- Cu in Fm-3m: DFT-LDA density of electronic states g(E) within roughly 0.4 eV on either side of the Fermi level 0.281 states/eV per atom
- La3Ni2B2N3 in I4/mmm, (100) surface, 3.7 Å film: DFT (PBEsol) calculated energy gap 0.00 eV [experimental value: bulk La3Ni2B2N3 (I4/mmm): band gap 0 eV (a metal, no gap)]
- SnGeSeTe in Pmc21: rev-vdW-DF2 electron band mass 0.18 m₀
- ScGe in Cmcm: DFT-LDA density of electronic states g(E) within roughly 0.2 eV on either side of the Fermi level 0.514 states/eV per atom, ⟨v_F⟩ 4.299 10⁵ m/s
- graphite (C) in P63/mmc: r²SCAN+rVV10 cell length a 2.455 Å, c lattice constant 6.696 Å, ρ_calc 2.282 g/cm3, mean NN distance 1.418 Å, average layer-to-layer distance 3.348 Å [experimental value: a = 2.461, c = 6.708 Å (graphite, 300 K, pyrolytic graphite), density 3.51 g/cm³ (lonsdaleite)]
- PtPd5Si3 in Amm2, neutral Si antisite on the Pt site, 36-atom cell: DFT (PBE) mean radial displacement of the defect's first coordination shell (positive outward) -0.008 Å, maximum displacement of a host atom from its unrelaxed position 0.306 Å
- YScAl4N6 in Pm: DFT (PBE) hole effective mass (harmonic mean over directions) 0.435 m₀
- CoFe in C2/m, neutral vacancy on the Co sublattice (14-fold site), 24-atom cell: DFT (PBE) mean radial displacement of the defect's first coordination shell (positive outward) -0.025 Å, maximum displacement of a host atom from its unrelaxed position 0.070 Å
- GaB2Al3N6 in P31m, neutral B vacancy, 36-atom cell: rSCAN M_tot per cell 3 Bohr magnetons, maximum local spin moment 0.503 Bohr magnetons
- HInO2 in Pmn21: HSE06@PBE calculated energy gap 3.21 eV [experimental value: optical gap 3.7 eV (at an unstated temperature, by diffuse reflectance, on a powder)]
- HfSeTe, sheet, under +4.8% of biaxial strain in its plane: DFT (PBE) cell length a 4.054 Å, thickness t measured between outermost atomic centres 3.160 Å
- PbSnSTe in R3m: WC volume per atom 28.8 Å³/atom
- TaMoSe4 in Cm: r²SCAN+D3(BJ) cell length a 12.89 Å, unit-cell parameter b 3.386 Å, c lattice constant 5.877 Å, ρ_calc 7.766 g/cm3, mean NN distance 2.550 Å, lattice parameter β (conventional cell) 98.72 degrees
- Cd2Hg2Zn4P4BrCl3 in Fmm2: PET-OMAD-S (machine-learned potential) G_Hill 14.43 GPa, Hill Young's modulus E_H 38.33 GPa, maximum zone-centre phonon frequency ω_max of the modelled cell 386.1 cm-1, E_mix (ref. CdHgZn2P2Br2 and CdHgZn2P2Cl2, both Pmm2) -0.682 meV per atom, isotropic Poisson ratio (VRH) 0.328, longitudinal sound velocity v_l (polycrystalline) 3.344 km/s
- CoSn2, (101) film, about 8 Å thick, with Sc for the outermost Sn: PW91 density of electronic states g(E) within roughly 0.2 eV on either side of the Fermi level 0.754 states/eV per atom
- epsilon-FeSi, neutral Si antisite on the Fe site, 32-atom cell: DFT (PBEsol) M_tot per cell 1.997 Bohr magnetons, maximum local spin moment 0.406 Bohr magnetons